With r2SCAN meta-GGA, we obtain for the (211) Pd8Pu surface in I4/mmm a surface energy of 1.61 J/m2.
With HSE06 hybrid DFT, we obtain for wurtzite-derived Mg2PN3 a computed band gap of 5.06 eV. Experiment gives it a band gap of 5.3 eV (powder, N K-edge X-ray emission and absorption spectroscopy).